{"formula": "tetragonal CaMn2Ge2", "sg": "I4/mmm", "xc": "DFT (r2SCAN)", "volume [Å³/atom]": 18.9, "expt.": "volume 18.92 Å³/atom (diffraction)"}